Q: What does r²SCAN give for BaMgAg2V2O8 (P-3) (+0.75% uniaxial strain along [1-100])?
A: The volume is 13.6 Å³ per atom.

Task: estimate the r²SCAN result for BaCuZn2 (R3m).
Answer: volume 23.5 Å³ per atom

Task: estimate the mBEEF result for Lu2NbPO8 (P-42m).
Answer: volume 11.2 Å³ per atom

Task: estimate the BEEF-vdW result for V₄NiZn (P4/mmm).
Answer: volume 13.1 Å³ per atom

Task: estimate the GGA-PBEsol result for WMo₂Co₂ (I4mm).
Answer: volume 13.4 Å³ per atom

Task: estimate the HSE result for ZrMn2O6 (P-31m) (at 7.5 GPa) (remark: not the ground state).
Answer: volume 10.0 Å³ per atom

Q: What does PET-OMAD-S+D3(BJ) (machine-learned potential) give for Te4AsP3Se2 (Cm)?
A: The volume is 22.5 Å³ per atom.

Q: What does GGA-PBEsol give for Pd5Zn (Cmmm)?
A: The volume is 14.3 Å³ per atom.

Task: estimate the SOGGA result for CsNO3 (Pmmn) (+2% biaxial strain in the (100) plane).
Answer: volume 17.6 Å³ per atom
Measurements on unstrained CsNO3 (P31) find a volume of 18.00 Å³/atom (diffraction).

Q: What does r²SCAN give for CrCu₂Pd (P4/mmm)?
A: The volume is 13.3 Å³ per atom.

Task: estimate the HSE result for ordered Sc₀.₂In₀.₆Ga₀.₂N (R3m).
Answer: volume 14.4 Å³ per atom

Task: estimate the HSE result for Fe2Al (I4/mcm).
Answer: volume 13.6 Å³ per atom

Task: estimate the r²SCAN result for CsCl₃ (R3̄m).
Answer: volume 32.3 Å³ per atom

Q: What does HSE12s give for Mo₃Pt (P2/m)?
A: The volume is 15.2 Å³ per atom.
Measurements on Mo3Pt (Pm-3n) find a volume of 15.50 Å³/atom (diffraction).

Q: What does r2SCAN+rVV10 give for MoPt₆Zn (P4/mmm)?
A: The volume is 14.9 Å³ per atom.

Q: What does SCAN+rVV10 give for In₂GeCl₂Br₂ (Immm)?
A: The volume is 29.2 Å³ per atom.

Q: What does r²SCAN give for ordered Rb₀.₅Li₀.₅AgTe (P3̄m1)?
A: The volume is 28.1 Å³ per atom.

Task: estimate the PET-OMat-S (machine-learned potential) result for TaCu2Ga3 (P4/mmm).
Answer: volume 14.9 Å³ per atom

Q: What does r²SCAN give for monoclinic Ga2S3 (Cc) (at 8 GPa)?
A: The volume is 19.0 Å³ per atom.
Experimentally, Ga2S3 (Cc) at ambient pressure has a volume of 21.34 Å³/atom (294 K, diffraction).

Q: What does mBEEF give for NbO-type MoN?
A: The volume is 11.3 Å³ per atom.
Measurements on MoN (P63mc) find a volume of 10.01 Å³/atom (diffraction).

Q: What does r2SCAN-L give for IrPtO₄ (Cmmm)?
A: The volume is 11.1 Å³ per atom.

Q: What does HSE give for NbCo4Al (F-43m) (-0.75% uniaxial strain along [001])?
A: The volume is 11.7 Å³ per atom.

Task: estimate the GGA-PBEsol result for GaB3As2BiSb (Cm).
Answer: volume 18.6 Å³ per atom

Task: estimate the r²SCAN result for TiPS (P4/nmm).
Answer: volume 14.8 Å³ per atom